[DFT (r2SCAN)] MgSiO3 in P21/c: cell volume per atom = 11.0 Å^3/atom; vs expt.: MgSiO3 (Pbca): volume = 10.41 Å³/atom (diffraction)
[DFT (r2SCAN)] monoclinic Mo4NbN3 in C2/m: shear elastic modulus = 150.1 GPa, modulus of elasticity = 386 GPa
[DFT (r2SCAN)] rhombohedral Ir2MgLa2Ba2O12 in R-3: calculated density = 7.56 g/cm3, energy above the lowest-energy combination of other phases = -14 meV/atom, cohesive energy = 5.67 eV atom⁻¹
[DFT (r2SCAN)] cubic manganese phosphide in F-43m: cell volume per atom = 20.8 Å^3/atom; vs expt.: MnP (Pnma): volume = 12.34 Å³/atom (diffraction)
[DFT (r2SCAN)] orthorhombic Sc2CuTe2F4 in Pmma: calculated density = 4.78 g/cm3, energy above the lowest-energy combination of other phases = 43 meV/atom, cohesive energy = 4.99 eV atom⁻¹, Fermi-level density of states = 0.21 per eV per atom
[DFT (r2SCAN)] beta-vanadium oxyphosphate in Pnma: bulk modulus K = 51 GPa
[r2SCAN+rVV10] In2SbSe5 in P-3m1: cell volume per atom = 27.7 Å^3/atom
[DFT (r2SCAN)] BaYGe2 in P21/c: calculated density = 5.47 g/cm3, energy above the lowest-energy combination of other phases = 54 meV/atom, cohesive energy = 4.27 eV atom⁻¹, Fermi-level density of states = 0.36 per eV per atom
[PBEsol+DMFT at 600 K with a fixed double counting, paramagnetic] Y7Co5Ni12 in P-3m1, double counting: fixed, bands: pbesol, kelvin: 600: Eg (DMFT, paramagnetic) = 0.0 eV, ratio of the DMFT effective mass to the band mass = 1.76, Sommerfeld constant per formula unit calculated within DMFT = 148.4 mJ/(mol K²), max. long-lived local moment mz (DMFT, PM phase) = 0.90 μB, max. local √⟨m_z²⟩ (DMFT) = 1.59 μB
[r2SCANh] monoclinic NiLaO2 in C2/m: largest local moment = 0.92 μB, saturation magnetisation μ_0M_s = 0.00 T, energy change from FM to the most stable non-FM ordering = -4 meV per magnetic atom
[hybrid DFT (HSE06)] orthorhombic magnesium indium sulfide in Imma: calculated Eg = 1.98 eV
[r2SCAN+U] BaNi(SeO4)2 in R-3: cell volume per atom = 13.6 Å^3/atom